Band gap: calculated and measured

NbP (I41md)
- calculated, PBE0: 0.00 eV
- calculated, r2SCAN meta-GGA: 0.00 eV
- calculated, HSE06 hybrid DFT: 0.00 eV
- lab: 0 eV (a metal, no gap)

MgGa2Se4 (I-4)
- calculated, DFT (PBE): 1.80 eV
- calculated, HSE06 hybrid DFT: 2.95 eV
- calculated, DFT-LDA: 1.71 eV
- lab: 2.96 eV (defect chalcopyrite-like, tetragonal, powder, 300 K, UV-Vis-NIR diffuse reflectance)

Tl3VS4 (I-43m)
- calculated, PBE0: 3.62 eV
- calculated, HSE06 hybrid DFT: 2.73 eV
- calculated, DFT-LDA: 1.77 eV
- lab: 1.8 eV
- lab: 1.76 eV (cubic, photoconductivity)

LaO (Fm-3m)
- calculated, r2SCAN meta-GGA: 0.00 eV
- calculated, DFT (PBE): 0.00 eV
- calculated, HSE06 hybrid DFT: 0.00 eV
- lab: 0 eV (NaCl type, metallic, no gap)

A15 Nb3Sb
- calculated, HSE06 hybrid DFT: 0.00 eV
- calculated, AM05: 0.00 eV
- calculated, DFT-LDA: 0.00 eV
- lab: 0 eV (A15, a metal, no gap)

LaSbOSe2 (P4/nmm)
- calculated, r2SCAN+rVV10: 0.00 eV
- calculated, HSE06 hybrid DFT: 0.16 eV
- calculated, rev-vdW-DF2: 0.00 eV
- lab: 1.0 eV (powder, diffuse reflectance)

UAsTe (I4/mmm)
- calculated, DFT (PBEsol): 0.00 eV
- calculated, DFT (PBE): 0.00 eV
- calculated, DFT-LDA: 0.00 eV
- lab: 0 eV (UGeTe type, metallic, no gap)

C (Fd-3m)
- calculated, HSE06 hybrid DFT: 5.30 eV
- calculated, dielectric-dependent hybrid r2SCAN: 5.59 eV
- calculated, r2SCAN+rVV10: 4.33 eV
- lab: 5.5 eV (diamond, 298 K)
- lab: 5.45 eV (diamond, undoped)

As2Te3 (C2/m)
- calculated, HSE06 hybrid DFT: 0.55 eV
- calculated, DFT-LDA: 0.15 eV
- calculated, PBE+D4: 0.18 eV
- lab: 1.0 eV (298 K)
- lab: 0.43 eV
- lab: 0.46 eV (alpha, monoclinic)

BaPb3 (R-3m)
- calculated, DFT (PBEsol): 0.00 eV
- calculated, DFT (PBE): 0.00 eV
- calculated, HSE06 hybrid DFT: 0.00 eV
- lab: 0 eV (a metal, no gap)

rhombohedral BiI3
- calculated, HSE06 hybrid DFT: 3.08 eV
- calculated, r2SCAN meta-GGA: 2.80 eV
- calculated, DFT (PBEsol): 2.30 eV
- lab: 1.73 eV (trigonal layered, bulk)
- lab: 1.78 eV (rhombohedral, indirect)

Ag2CO3 (P21/m)
- calculated, DFT-LDA: 0.44 eV
- calculated, mBJ: 1.80 eV
- calculated, GW (G0W0 from r2SCAN): 2.24 eV
- lab: 2.5 eV (monoclinic)
- lab: 2.36 eV (monoclinic, powder, UV-vis diffuse reflectance)